Computed values

hybrid DFT (HSE06) run on Ca1 Cr1 F1 K1 O4 in #14 finished: calculated E_gap = 4.56 eV
DFT (r2SCAN) run on HfTa2O6 in P42/mnm, (100) surface finished: E_vac − E_VBM = 4.56 eV
AMSET without the carriers' screening of phonons (r²SCAN's bands fitted to HSE06's, with spin-orbit coupling) run on zinc monoarsenide in #61, temperature: 900, bands: hse06, carriers: holes, doping: 19 finished: AMSET hole drift mobility at T = 900 K = 67 cm² V⁻¹ s⁻¹, AMSET-calculated p-type mobility at 900 K along the axis with the second-highest mobility = 69 cm² V⁻¹ s⁻¹, ratio of POP to total scattering rate for holes in the pristine crystal at T = 900 K = 97 %, inverse hole lifetime due to polar phonons in the impurity-free crystal at 900 K = 67.1 per ps, hole mobility at p = 10¹⁹ cm⁻³ and 900 K (AMSET) = 61 cm² V⁻¹ s⁻¹, AMSET electrical conductivity at 900 K for a hole concentration of 10¹⁹ cm⁻³ = 98 S/cm
derived from AMSET without the carriers' screening of phonons (r²SCAN's bands fitted to HSE06's, with spin-orbit coupling), and from the phonons' Boltzmann equation (r²SCAN+rVV10) run on La1 Pt1 Rh3 Sb1 Te3 Y3 in #160 finished: figure of merit zT at 600 K and optimal hole doping, with κ_l scaled from its 300 K value = 0.82
perturbation theory (r²SCAN) run on ordered CdSn₀.₅Ge₀.₅P₂ in #82 finished: high-frequency dielectric constant ε_∞ used in the AMSET calculation = 10.8
QSGW with the vertex run on Bi1 Li1 S2 in #227 finished: vertex-corrected QSGW band gap = 2.68 eV, minimum vertical gap E_g,dir at the vertex-corrected QSGW level = 2.84 eV
HSEsol run on Al1 Li1 O4 Ti1 in #74 finished: static dielectric constant ε_0 = 70.9
DFT (r2SCAN) run on InWO4 in P-3m1 finished: volume per atom = 18.3 Å³/atom
hybrid DFT (HSE06) run on In5 Li5 Ni3 O15 Zn2 in #5 finished: calculated min. direct gap = 3.37 eV
r²SCANh run on SrBi4Ta2O11Te in Pmc21 finished: volume per atom = 15.5 Å³/atom
DFT-PBEsol run on B20 manganese monosilicide in #198 finished: volume per atom = 11.2 Å³/atom [expt.: volume 11.82 Å³/atom (diffraction)]
r²SCAN+U run on BaLaFeO4 in I4mm, (100) surface finished: E_vac − E_VBM = 4.08 eV
r²SCAN, intrinsic part, bands filled at 300 K run on H5 Hf4 N1 in #160 finished: r2SCAN spin Hall conductivity with spin polarization parallel to the spin current = 59 ħ/e S/cm, intrinsic spin Hall conductivity calculated with r²SCAN = -894 ħ/e S/cm
DFT (r2SCAN) run on Cd1 Cu2 Se3 Si1 Te1 in #8 finished: κ_L along the highest-κ direction at room temperature (r2SCAN, BTE) = 3.44 W/mK
DFT (r2SCAN) run on Cu1 Ti1 V2 in #129, (100) face finished: work function = 3.76 eV
DFT (r2SCAN) run on B4 C1 Sc1 Ti2 in #166 finished: volume per atom = 9.5 Å³/atom
r²SCAN+rVV10 run on 4H-indium antimonide in #186 finished: κ_L along the highest-κ direction at room temperature (r2SCAN, BTE) = 11.38 W/mK
DFT (r2SCAN) run on O1 Sc3 Si1 in #221 finished: volumetric mass density = 3.73 g/cm³, E_coh per atom = 5.49 eV per atom, DOS at E_F = 0.941 per eV per atom
r²SCAN+rVV10 run on Au1 O3 Sr2 in #63 finished: volume per atom = 15.7 Å³/atom
Boltzmann transport at a constant relaxation time (r²SCAN's bands fitted to HSE06's, without spin-orbit coupling) run on Pb1 Sr3 Te4 in #166, temperature: 600, bands: hse06, doping: 21 finished: p-type Seebeck coefficient S (CRTA, p = 10²¹ cm⁻³, T = 600 K) = 99 uV/K, hole transport effective mass at 600 K and a carrier density of 10²¹ cm⁻³ = 1.93 m_e, hole complexity factor at 600 K and p = 10²¹ cm⁻³ = 0.9, peak thermoelectric power factor (PF) for holes at 600 K with a constant relaxation time of 10 fs = 14.2 μW/(cm K²), maximum p-type power factor along the best axis at 600 K (τ = 10 fs) = 17.7 μW/(cm K²), ratio of the maximum p-type power factor along the best axis to the worst-axis power factor at the same carrier concentration and 600 K = 3.3
r²SCAN+D4 run on PtAu4H in R-3m finished: decomposition energy ΔE_d (compound minus competing phases) = 28 meV per atom
r²SCAN+rVV10 run on Br2 Cl1 Na1 in #62 finished: volumetric mass density = 3.20 g/cm³, E_coh per atom = 2.38 eV per atom
r²SCAN+rVV10 run on Bi1 K1 Mg2 Se1 in #14, (102) face finished: surface energy γ = 0.40 J/m²
r²SCAN+rVV10 run on Be5 Cd1 F24 K9 Na3 in #146 finished: volume per atom = 14.1 Å³/atom